Within rev-vdW-DF2, hexagonal Ga2AlB3N6 (P-62m, #189) is found to have a mean electron mass of 0.64 electron masses.
high quartz (silica) was studied in DFT-PBEsol, where its volume equals 14 Å³ per atom. In experiments on it, the volume is 13.23 Å³/atom (diffraction).
tetragonal CoPd4In5 (P4/mmm, #123) was studied in SevenNet-l3i5 (machine-learned potential), where its volume equals 18 Å³ per atom.
Within DFT-r2SCAN, CsCoBr3 (P63/mmc) is found to have a density of 4.535 g/cm³, a mean distance to the nearest neighbour of 2.843 Å, a lattice constant a of 7.619 Å, a lattice constant c of 6.286 Å and a mean distance from the Co site to its 6 nearest neighbours of 2.601 Å.
Within PET-OMAD-S+D3(BJ) (machine-learned potential), ZnGaAlSe2TeS (P1) (remark: without LO-TO splitting) is found to have a top optical phonon of 431 cm⁻¹.
vacancy-ordered double perovskite cesium tellurium bromide (under uniaxial strain of -0.75% in the [001] direction) was studied in DFT-r2SCAN, where its mean electron mass equals 0.45 electron masses.
monoclinic HfSn4S8Se2 (C2/m, #12) ((001)-plane biaxial strain: -3%) was studied in r2SCAN+D3(BJ), where its longest distance from Se to its first shell of neighbours equals 2.682 Å and its strain normal to the (001) plane equals 3.307 %.
ZnAuAg3 (P1) was studied in PET-MAD-S 1.6 (machine-learned potential), where its shear modulus (Hill average) equals 23.42 GPa, its Young's modulus (Hill average) equals 64.75 GPa, its highest zone-centre vibration of the computed cell equals 162.5 cm⁻¹, its energy relative to the Cm order with 100% unlike pairs equals 10.71 meV/atom, its Poisson's ratio (Hill average) equals 0.383 and its longitudinal speed of sound in a polycrystal equals 3.259 km/s.